Calculated properties

When B20 PtGa is calculated with r2SCAN, the formation energy from the elements is -0.68 eV per atom. In the lab, PtGa (P213) shows a formation enthalpy of -114.6 kJ/mol (298 K, direct synthesis calorimetry).